[PET-OMat-S (machine-learned potential)] orthorhombic AgTi in Pmma, no. 51, -2.4% biaxial strain in the (010) plane: volume = 17.1 Å³/atom [observed: unstrained AgTi (P4/mmm): volume 17.17 Å³/atom (diffraction)]
[DFT (PBEsol)] YSc3Zn4 in P4/mmm: lowest optical phonon at the zone centre (negative if imaginary) = 45.24 cm⁻¹, resistivity from phonons at 300 K (in the basal plane) = 44.52 μΩ cm, resistivity from phonons at 300 K (along c) = 51.54 μΩ cm, electron-phonon coupling constant λ = 0.439, electrons' mean free path at 300 K = 2.845 nm
[HSE06 hybrid DFT] monoclinic ordered MgLaLiSi₁.₅Ge₀.₅ in C2, no. 5: density of states within about 0.2 eV of the Fermi level = 0.363 states/eV per atom
[WC] monoclinic TiGeP₂O in Cc, no. 9: formation energy = -0.71 eV/atom
[DFT (PBEsol)] orthorhombic IrY₂Si in Amm2, no. 38: Poisson's ratio (Hill average) = 0.353, longitudinal speed of sound in a polycrystal = 4.339 km/s, transverse speed of sound in a polycrystal = 2.069 km/s, elastic Debye temperature = 250.0 K
[DFT (PBEsol)] monoclinic ordered AgAlS₀.₅Te₁.₅ in C2, no. 5, at 1.5 GPa (remark: without LO-TO splitting): highest zone-center phonon = 406 cm-1
[SCAN] tetragonal AgScMg₄ in P4/mmm, no. 123: density of states within about 0.2 eV of the Fermi level = 0.635 states/eV per atom
[r2SCAN meta-GGA] tetragonal SnAg₂Au₂Sb in I4mm, no. 107: density = 11.45 g/cm³, mean distance to the nearest neighbour = 2.802 Å, lattice constant a = 4.169 Å, lattice constant c = 14.18 Å, mean distance from the Ag site to its 12 nearest neighbours = 2.987 Å
[SevenNet-0 (machine-learned potential)] omega-phase zirconium (remark: without LO-TO splitting): highest zone-center phonon = 101 cm-1
[r²SCAN+rVV10] tetragonal NiPdHf in I4mm, no. 107: resistivity times mean free path, ρλ (in the basal plane) = 8.379 10⁻¹⁶ Ω m², resistivity times mean free path, ρλ (along c) = 19.21 10⁻¹⁶ Ω m²
[DFT (PBEsol)] Ni5PdSn2 in I4/mmm: volume = 13.1 Å³/atom
[M08-SO] Cd3BeS2Te2 in R3m: theoretical band gap = 2.39 eV
[DFT (PBEsol)] BaZn2AgSi in I4mm, on the lattice of BaMg2AgSi: density of states within about 0.2 eV of the Fermi level = 0.424 states/eV per atom, Drude plasma energy (mean over directions) = 4.563 eV, Drude plasma energy (in the basal plane) = 4.527 eV, Drude plasma energy (along c) = 4.635 eV, resistivity times mean free path, ρλ (mean over directions) = 16.39 10⁻¹⁶ Ω m², resistivity times mean free path, ρλ (in the basal plane) = 15.52 10⁻¹⁶ Ω m²
[HSE03] triclinic V₃Nb₃Hf₂S₁₂ in P1, no. 1 (remark: doubtful): electron effective mass = 0.98 m_e
[SevenNet-0 (machine-learned potential)] tetragonal RbNaSeO₄ in I4̄, no. 82: shear modulus (Hill average) = 6.32 GPa, Young's modulus (Hill average) = 17.31 GPa, elastic constant C11 = 36.12 GPa, elastic constant C12 = 16.70 GPa, elastic constant C13 = 17.66 GPa, elastic constant C33 = 25.05 GPa
[HSE06 hybrid DFT] tetragonal Co₂LaBSi in I4mm, no. 107: theoretical band gap = 0.00 eV
[r²SCAN+D3(BJ)] triclinic AuZrCl₆ in P1̄, no. 2: lowest optical phonon at the zone centre (negative if imaginary) = 55.07 cm⁻¹
[DFT (PBEsol)] B1 magnesium selenide: mean lattice thermal conductivity at 300 K = 11.97 W/(m K), mean lattice thermal conductivity at 300 K with a single isotope of each element = 12.32 W/(m K)
[HSE06 hybrid DFT] cubic RhLiRb₂F₆ in Fm3̄m, no. 225: density = 4.604 g/cm³, mean distance to the nearest neighbour = 2.193 Å, lattice constant a = 8.289 Å, mean distance from the Li site to its 6 nearest neighbours = 2.157 Å
[WC] RbLaSe2 in P-3m1: formation energy = -1.83 eV/atom
[PET-MAD-S 1.6 (machine-learned potential)] trigonal TiSi₃C₄ in P3m1, no. 156: bulk modulus = 196 GPa
[SevenNet-0 (machine-learned potential)] monoclinic YGd₃O₄F₄ in Cm, no. 8: transverse speed of sound in a polycrystal = 2.786 km/s, elastic Debye temperature = 384.3 K
[HSE06 hybrid DFT] tetragonal Ga₃RhSr in I4mm, no. 107 (remark: without LO-TO splitting): highest zone-center phonon = 218 cm-1
[HSE06 hybrid DFT] tetragonal CdNiYSi₂ in I4̄m2, no. 119: theoretical band gap = 0.00 eV
[PET-OMat-S (machine-learned potential)] BeCuGe2As4 in I-42m: bulk modulus = 66 GPa
[DFT (PBEsol)] rhombohedral Sc₂LuF₉ in R3̄, no. 148: formation energy = -3.91 eV/atom
[PBEsol+DMFT] trigonal Ti₄Mg₂CN in P3̄m1, no. 164: largest lasting moment of a d shell in the paramagnet = 0.139 μB, largest instantaneous moment of a d shell = 1.592 μB, mass enhancement of the quasiparticles = 1.168
[DFT-LDA] tetragonal WCdBa₂O₆ in I4/m, no. 87: electron effective mass = 1.87 m_e
[PET-OMat-S (machine-learned potential)] tetragonal InSrK₂ in P4/mmm, no. 123: bulk modulus = 8 GPa
[LDA+U] gamma-nickel orthosilicate, +3% biaxial strain in the (111) plane, other dimensions held: magnetic moment = 0.57 μB/atom
[HSE06 hybrid DFT] tetragonal Cu₄YSi₂ in I4/mmm, no. 139: density of states within about 0.2 eV of the Fermi level = 0.269 states/eV per atom
[SCAN] KF in Fm-3m, +0.8% biaxial strain in the (111) plane: theoretical smallest direct gap = 6.838 eV [observed: unstrained KF (Fm-3m): band gap 11.0 eV]